Simulation summary

Q: What does PBE0@PBE give for rock-salt RbI?
A: The theoretical smallest direct gap is 5.611 eV.
As measured, it has a band gap of 6.3 eV (rock salt, mostly low-temperature values).

Task: estimate the rSCAN result for Al2AsSb [P-4m2, No. 115] (+2% biaxial strain in the (001) plane).
Answer: volume 27 Å³ per atom

Task: estimate the r2SCAN result for WMoIrPt [Pmm2].
Answer: lowest optical phonon at the zone centre (negative if imaginary) 106.0 cm⁻¹

Task: estimate the PBEsol result for cubic Li3Sb (-1.6% uniaxial strain along [110]).
Answer: shear modulus (Hill average) 28.42 GPa, Young's modulus (Hill average) 67.07 GPa, energy relative to the unstrained cell 0.842 meV/atom, uniaxial stress, positive in tension -0.999 GPa and Poisson's ratio (Hill average) 0.180

Task: estimate the HSE06@PBE result for HfSiC2 [P3m1] (+1.6% biaxial strain in the (0001) plane).
Answer: theoretical smallest direct gap 2.425 eV

Task: estimate the PBEsol result for CdCuP [P6_3/mmc, No. 194].
Answer: formation energy 0.0 eV per atom

Task: estimate the PBEsol on HSE06 bands+SOC result for O3-NaRhO2 (+3% biaxial strain in the (0001) plane).
Answer: electron mobility at 300 K (mean over directions) 35.97 cm²/(V s), electron mobility at 300 K (in the strained plane, on average) 40.79 cm²/(V s) and electron mobility at 300 K (normal to the strained plane) 26.33 cm²/(V s)

Task: estimate the PBE result for CaPbTe2 [P4/mmm, No. 123].
Answer: theoretical band gap 1.0 eV

Q: What does LDA give for Au [Fm-3m, No. 225]?
A: The bulk modulus is 198 GPa.
In the lab, it shows a bulk modulus of 165 GPa.

Q: What does PBEsol give for β1-PdZn?
A: The resistivity at 300 K is 4 μΩ cm.

Task: estimate the PBEsol result for CaSiO3 [R-3c, No. 167] (on the lattice of CaCO3).
Answer: mean distance to the nearest neighbour 1.696 Å and mean distance from the Si site to its 3 nearest neighbours 1.564 Å

Task: estimate the LDA result for delta-TiH2 [Fm-3m].
Answer: density of states within about 0.2 eV of the Fermi level 0.568 states/eV per atom and mean Fermi velocity 1.938 10⁵ m/s

Task: estimate the PBE result for GaAl2NP2 [P3m1, No. 156].
Answer: volume 17 Å³ per atom

Q: What does PBEsol give for SnOS [P2_13, No. 198]?
A: The Poisson's ratio (Hill average) is 0.416, the longitudinal speed of sound in a polycrystal is 4.767 km/s, the transverse speed of sound in a polycrystal is 1.803 km/s and the elastic Debye temperature is 243.4 K.

Task: estimate the r2SCAN result for perovskite KMgF3 [Pm-3m, No. 221] (remark: without LO-TO splitting).
Answer: highest zone-center phonon frequency 485 cm⁻¹
When it is measured, the highest zone-centre phonon is 457 cm⁻¹ (at room temperature, by far-infrared reflectivity, on a single crystal).

Q: What does PET-OMAD-S (machine-learned potential) give for InTe [Fm-3m]?
A: The shear modulus (Hill average) is 17.02 GPa, the Young's modulus (Hill average) is 45.39 GPa, the elastic constant C11 is 77.65 GPa, the elastic constant C12 is 29.17 GPa, the elastic constant C44 is 13.39 GPa and the Poisson's ratio (Hill average) is 0.333.